Computed values

tetragonal TiIrCu$_{2}$ (P4/nmm, no. 129) by DFT-LDA → formation energy -0.32 eV per atom
orthorhombic VSi$_{2}$ (Fddd, no. 70), ε$_{biax}$ = -0.5% in the (100) plane by GGA-PBEsol → volume 12.3 Å³ per atom; vs experiment: unstrained VSi2 (P6422): volume 12.82 Å³/atom (diffraction)
tetragonal LaHg$_{3}$Al (I4mm, no. 107) by HSE → density of states within about 0.2 eV of the Fermi level 0.340 states/eV per atom, shear modulus (Hill average) 33.38 GPa, Young's modulus (Hill average) 86.31 GPa, elastic constant C11 113.3 GPa, elastic constant C12 37.46 GPa, elastic constant C13 54.47 GPa
monoclinic Pb$_{2}$CdS$_{2}$Se (Cm, no. 8) by SCAN → hole mass (harmonic mean over directions) 0.541 m_e
trigonal KAgZrF$_{6}$ (P312, no. 149) by HSE → calculated smallest direct gap 5.441 eV
hexagonal Nb$_{4}$B$_{2}$SnO (P$\bar{6}$m2, no. 187) by SOGGA → calculated band gap 0.00 eV
Y2BiO2 (I4/mmm), -2.4% biaxial strain in the (100) plane by r²SCAN (remark: without LO-TO splitting) → highest zone-center phonon 547 cm⁻¹
tetragonal ordered Cs$_{0.5}$Rb$_{1.5}$Se (P$\bar{4}$m2, no. 115) by SevenNet-l3i5+D3(BJ) (machine-learned potential) → lowest optical phonon at the zone centre (negative if imaginary) 41.17 cm⁻¹